Simulation summary

chalcopyrite ZnSiAs2 (space group I-42d, tetragonal) / DFT (PBEsol) / density: 4.721 g/cm^3 / mean nearest-neighbour (NN) spacing: 2.388 Å / cell parameter a: 5.596 Å / length of lattice vector c: 10.93 Å / average of the 4 shortest interatomic distances from the Si site: 2.371 Å; vs lab value: density = 4.7 g/cm³ (chalcopyrite), a = 5.608, c = 10.89 Å (chalcopyrite)
SnSiO4 (space group I-4, tetragonal), -3.6% uniaxial deformation along [001] / PET-OMat-S (machine-learned potential) / atomic volume: 18 Å3/atom
zinc-blende BP (space group F-43m), +1% uniaxial strain along [111] / SevenNet-l3i5+D3(BJ) (machine-learned potential) / strain energy: 0.666 meV/atom / uniaxial stress (+ tensile, − compressive): 1.874 GPa
WGeSi (space group I4mm) / DFT (PBEsol) (remark: without LO-TO splitting) / highest phonon wavenumber at q = 0 (without LO–TO splitting): 370 cm⁻¹
orthorhombic SiS2 (space group Ibam, orthorhombic), under biaxial strain of -2.4% in the (100) plane / MACE-MPA-0+D3(BJ) (machine-learned potential) / atomic volume: 23 Å3/atom; vs lab value: unstrained SiS2 (Ibam): volume = 24.65 Å³/atom (diffraction)
TiWAlC (space group P-6m2, hexagonal) / PET-OMAD-S (machine-learned potential) (remark: without LO-TO splitting) / highest phonon wavenumber at q = 0 (without LO–TO splitting): 693 cm⁻¹
PdTe2 (space group P-3m1), +1.6% biaxial strain in the (0001) plane / r2SCAN meta-GGA / wavenumber of the lowest-lying optical phonon at the Brillouin zone centre (negative if imaginary): 65.76 cm⁻¹ / e-ph resistivity at room temperature (I ∥ ab): 23.80 μΩ-cm / ρph(300 K) along c: 28.96 μΩ-cm / total EPC strength λ: 0.584 / electron mean free path at room temperature: 6.282 nm; vs lab value: unstrained PdTe2 (CdI2 type, P-3m1): resistivity = 60 μΩ cm (ceramic, 300 K, electrical resistivity); unstrained PdTe2 (P-3m1): electron–phonon coupling constant = 0.59 (polycrystal, by McMillan's formula, McMillan formula with mu* = 0.13); unstrained PdTe2 (layered transition metal dichalcogenide, P-3m1): resistivity = 44 μΩ cm (single crystal, in the basal plane, 295 K, four-point resistivity)
rock-salt RbI (space group Fm-3m) / optB88-vdW / atomic volume: 49 Å3/atom; vs lab value: volume = 49.21 Å³/atom (diffraction)
GaAlN2 (space group R3m, rhombohedral), under biaxial strain of +0.8% in the (0001) plane / PBE0@PBE / calculated direct gap Eg,dir: 4.583 eV
TlYS2 (space group R-3m, rhombohedral), at the lattice parameters of TlBiS2 / PBE0@PBE / calculated Eg: 2.9 eV
ZrTe (space group P-6m2), +2.4% uniaxial strain along [0001] / PET-OMAD-S (machine-learned potential) / strain energy: 5.915 meV/atom / uniaxial stress (+ tensile, − compressive): 3.359 GPa
NbIr3 (space group Pm-3m, cubic) / DFT (PBE) / atomic volume: 15 Å3/atom; vs lab value: volume = 14.72 Å³/atom (diffraction)
CsRb2I3 (space group P-3m1, trigonal) / DFT (PBEsol) / average electron effective mass: 0.28 m₀
SrLiP (space group P63/mmc, hexagonal) / HSE06@PBE / calculated Eg: 2.1 eV
α-Sc / revPBE / atomic volume: 25 Å3/atom; vs lab value: volume = 25.00 Å³/atom (diffraction)
B4 MgSe / DFT (PBEsol) / density: 3.280 g/cm^3 / mean nearest-neighbour (NN) spacing: 2.569 Å / cell parameter a: 4.219 Å / length of lattice vector c: 6.782 Å / average of the 4 shortest interatomic distances from the Se site: 2.571 Å; vs lab value: a = 4.145, c = 6.723 Å (hexagonal); MgSe (phase not stated): density = 4.21 g/cm³
AlB2-type NbB2 / r2SCAN meta-GGA / N(E) within ~0.2 eV of EF: 0.337 states/eV per atom / avg. Fermi velocity vF: 8.423 10⁵ m/s / Drude plasma energy ħω_p averaged over directions: 8.658 eV / basal-plane Drude plasma energy ħω_p: 8.568 eV / bare c-axis plasma frequency ωp,c: 8.835 eV / direction-averaged ρλ: 6.005 10⁻¹⁶ Ω m²
rock-salt BaTe (space group Fm-3m) / DFT-LDA / harmonic mean of the directional hole effective masses: 0.353 m₀
MgZnSSe (space group P3m1), -1.5% biaxial strain in the (0001) plane / DFT (PBEsol) / polycrystalline transverse sound velocity: 2.358 km s⁻¹ / Debye temperature derived from elastic moduli: 281.9 K
hcp Zn (space group P63/mmc), at 10 GPa / r2SCAN meta-GGA / electron-phonon resistivity at 300 K: 5 μΩ-cm; vs lab value: Zn (P63/mmc) at ambient pressure: resistivity = 5.92 μΩ cm (298 K, conductivity)
NaInO2 (space group R-3m, rhombohedral), +0.5% uniaxial deformation along [0001] / PBE0@PBE / calculated Eg: 4.2 eV; vs lab value: unstrained NaInO2 (rhombohedral delafossite, R-3m): band gap = 3.9 eV (powder, diffuse reflectance spectroscopy)
A15 Cr3Si / DFT (PBEsol) / N(E) within ~0.2 eV of EF: 0.685 states/eV per atom / arithmetic mean of the Voigt and Reuss shear moduli: 167.8 GPa / isotropic Young's modulus in the Voigt–Reuss–Hill (VRH) scheme: 416.6 GPa / elastic tensor component C11: 522.4 GPa / elastic tensor component C12: 142.0 GPa / elastic tensor component C44: 154.3 GPa; vs lab value: shear modulus = 137 GPa, Young's modulus = 351 GPa, C11 = 416 GPa, C12 = 98.7 GPa, C44 = 129 GPa
Pt2Ga3 (space group P-3m1), +1.5% biaxial strain in the (0001) plane / r2SCAN meta-GGA / atomic volume: 17 Å3/atom; vs lab value: unstrained Pt2Ga3 (P-3m1): volume = 15.95 Å³/atom (diffraction)
InGa3P4 (space group P-4m2, tetragonal) / LAK / atomic volume: 22 Å3/atom
MgZn2Se3 (space group I-4m2, tetragonal) / DFT (PBEsol) / static relative permittivity: 9
Rb3LiI4 (space group Pm-3m) / DFT-LDA (remark: doubtful: it includes the strain energy of another functional's geometry) / excess enthalpy over a mechanical mixture of Fm-3m RbI and Fm-3m LiI: 96.25 meV/atom
SbAlP2 (space group P3m1, trigonal) / rSCAN / atomic volume: 27 Å3/atom
GaAlP2 (space group P-4m2) / DFT (PBEsol) / elastic tensor component C13: 63.83 GPa / elastic tensor component C33: 131.6 GPa / elastic tensor component C44: 62.85 GPa / Voigt-Reuss-Hill Poisson ratio ν_VRH: 0.261 / Vickers hardness (empirical model): 7.425 GPa / longitudinal wave speed cL in a polycrystal: 6.838 km s⁻¹
MgZnSe2 (space group Cm, monoclinic) / DFT (PBE) / average electron effective mass: 0.15 m₀
BaBr2 (space group Pnma, orthorhombic), at the lattice parameters of BaCl2 / SCAN / calculated Eg: 4.4 eV
NiAs-type NiTe / DFT-LDA / avg. Fermi velocity vF: 5.348 10⁵ m/s
ZnSe / DFT (PBEsol) / cell parameter a: 5.634 Å / density: 5.362 g/cm^3 / mean nearest-neighbour (NN) spacing: 2.439 Å; vs lab value: a = 5.667 Å (cubic), density = 5.26 g/cm³ (cubic)